First-principles data

Task: estimate the PBEsol result for the Ir-Cu-Al compound IrCu2Al [R3m, No. 160] (under 7.5 GPa pressure).
Answer: volume 12 Å³/atom

Task: estimate the PBEsol result for the Pt-Co-Ni compound PtCoNi6 [P4/mmm, No. 123].
Answer: volume 11 Å³/atom

Q: What does PBE+D3(BJ) give for TaWS2Se2 [P3m1, No. 156]?
A: The volume is 19 Å³/atom.

Q: What does PBEsol give for CSi7 [Amm2] (+1.2% biaxial strain in the (100) plane)?
A: The volume is 18 Å³/atom.

Q: What does PET-OMat-S (machine-learned potential) give for Co3GeSnS2 [R-3m, No. 166] (-1.5% biaxial strain parallel to (0001))?
A: The volume is 15 Å³/atom.

Q: What does r2SCAN give for Hf3GeO8 [P-4m2, No. 115]?
A: The volume is 11 Å³/atom.

Q: What does MACE-MPA-0 (machine-learned potential) give for Pt4SiGe3 [Pm, No. 6]?
A: The volume is 16 Å³/atom.

Task: estimate the PET-MAD-S 1.6 (machine-learned potential) result for Nb3V2CN4 [Amm2, No. 38] (+1.5% biaxial strain parallel to (010)).
Answer: volume 10 Å³/atom

Q: What does Stillinger-Weber (force field) give for hexagonal zinc selenide?
A: The volume is 23 Å³/atom.
Measurements on it find a volume of 22.39 Å³/atom (diffraction).

Q: What does Stillinger-Weber (force field) give for Hg2SSe [P3m1, No. 156] (+1.2% biaxial strain parallel to (0001))?
A: The volume is 27 Å³/atom.

Task: estimate the PBEsol result for hafnium zirconium titanium oxide (HfZr2TiO8) [P2, No. 3] (under 6 GPa pressure).
Answer: volume 13 Å³/atom

Q: What does MACE-MPA-0 (machine-learned potential) give for Rb4PtNiH4 [P4/mmm]?
A: The volume is 24 Å³/atom.

Task: estimate the CHGNet 0.3.0 (machine-learned potential) result for the Pt-Mn-Ga compound Pt2MnGa [Fm-3m, No. 225].
Answer: volume 15 Å³/atom

Q: What does PBE+D3 give for Se (selenium) [Pm-3m, No. 221]?
A: The volume is 22 Å³/atom.
Experiment gives Se (P21/c) a volume of 29.25 Å³/atom (150 K, diffraction).

Task: estimate the PET-OMAD-S+D3(BJ) (machine-learned potential) result for Cd2SeTe [P3m1, No. 156] (+0.8% biaxial strain parallel to (0001)).
Answer: volume 30 Å³/atom

Task: estimate the PBE result for InP [R-3m].
Answer: volume 27 Å³/atom
In the lab, InP (F-43m) shows a volume of 25.27 Å³/atom (diffraction).

Q: What does r2SCAN give for the Nb-Ni compound NbNi3 [Pm-3m, No. 221] (under 7.5 GPa pressure)?
A: The volume is 12 Å³/atom.
In experiments on NbNi3 (Pmmn) at ambient pressure, the volume is 12.44 Å³/atom (diffraction).

Q: What does PBE give for the Zr-Co-Ag compound Zr4CoAg [I422, No. 97]?
A: The volume is 20 Å³/atom.

Q: What does PBEsol give for rock-salt SnSe [Fm-3m] (+0.75% uniaxial strain along [001])?
A: The volume is 26 Å³/atom.
As measured, unstrained SnSe (Fm-3m) has a volume of 27.27 Å³/atom (diffraction).

Q: What does PBE+D3(BJ) give for HfSnS4 [P-3m1] (at 2 GPa)?
A: The volume is 21 Å³/atom.

Task: estimate the PBE result for W2CoNi [Pmmm].
Answer: volume 13 Å³/atom

Q: What does PBE give for the Ag-Cu-Sn compound Ag11CuSn4 [Pmm2, No. 25]?
A: The volume is 19 Å³/atom.

Task: estimate the r2SCAN result for cobalt copper cadmium nitride (Co3Cu3Cd2N2) [P-4m2, No. 115] (+0.8% biaxial strain parallel to (001)) (remark: doubtful).
Answer: volume 12 Å³/atom

Q: What does PBE give for ReO3-type tungsten(VI) oxide (+2.4% uniaxial deformation along [111])?
A: The volume is 14 Å³/atom.
As measured, unstrained WO3 (P21/c) has a volume of 13.22 Å³/atom (diffraction).